Computed values

Compound, Symmetry, Method, Volume [Å³/atom], experiment
ZnV₃O(PO₄)₃, "P2₁/m, No. 11", r2SCAN+U, 11.7, -
V₃Ru₃Rh₂, "Pmmm, No. 47", r2SCAN meta-GGA, 13.5, -
CuCo₂Se₄, "C2/m, No. 12", r2SCAN meta-GGA, 17.1, -
Y₄RhInGe₄, "C2/m, No. 12", r2SCAN meta-GGA, 21.5, -
MgTi₃Pd₁₂, "P4/mmm, No. 123", r2SCAN meta-GGA, 14.9, -
La6P2OSe3, C2/m, r2SCAN+rVV10, 26.0, -
Ba₂Zn₅Ge, "Cmcm, No. 63", r2SCAN meta-GGA, 23.6, -
Cu₂Cr₃HfSe₈, "R3̄m, No. 166", r2SCAN meta-GGA, 20.9, -
thiospinel CoRh2S4, Fd-3m, r2SCAN meta-GGA, 16.9, -
YPtAl, "Pnma, No. 62", r2SCAN meta-GGA, 19.6, -
Na₃SnAs₃, "Cm, No. 8", r2SCAN+rVV10, 25.2, -
GdZnInTe₃, "Cmcm, No. 63", r2SCAN+rVV10, 31.2, -
BaSr₃Ni, "Pm3̄m, No. 221", r2SCAN meta-GGA, 45.3, -
Zr2CuB2, Cmmm, r2SCAN meta-GGA, 13.2, -
CsBaUCl6, P-31c, r2SCAN+U, 41.4, -
K₂EuIO₆, "Fm3̄m, No. 225", r2SCAN meta-GGA, 14.4, -
Pd7InBi2Sb2, C2/m, r2SCAN meta-GGA, 20.6, -
Li₂ThSb₂, "P3̄m1, No. 164", r2SCAN+rVV10, 26.8, -
TlCdRhCl₆, "P312, No. 149", r2SCAN+rVV10, 27.5, -
TaNb3Mn8, P1, r2SCAN meta-GGA, 14.5, -
V₃O₂Te₄, "C2/m, No. 12", r2SCAN+rVV10, 23.6, -
antimony oxysulfide, "P4/nmm, No. 129", r2SCAN+rVV10, 19.9, Sb2OS2 (P-1): volume = 22.01 Å³/atom (diffraction)
Ta₂W, "C2/m, No. 12", r2SCAN meta-GGA, 17.2, -
Mg₂VI₆, "P3̄1m, No. 162", r2SCAN+U+rVV10, 33.7, -
MgTiZn₂, "P4/mmm, No. 123", r2SCAN meta-GGA, 16.1, -
ScRhAs, "Pnma, No. 62", r2SCAN meta-GGA, 16.4, -
NaPbB5O9, P21/c, r2SCAN meta-GGA, 11.1, "volume = 11.02 Å³/atom (296 K, diffraction)"
La8CoRhIr2, P2/m, r2SCAN meta-GGA, 32.9, -
Na₂SiP₂, "Ibam, No. 72", r2SCAN meta-GGA, 21.7, -
LaFe₂Al₂B, "P4/mmm, No. 123", r2SCAN meta-GGA, 15.9, -
TiNbZnSn, "Pmmm, No. 47", r2SCAN meta-GGA, 17.3, -
LaNi₈P₂, "C2/m, No. 12", r2SCAN meta-GGA, 12.5, -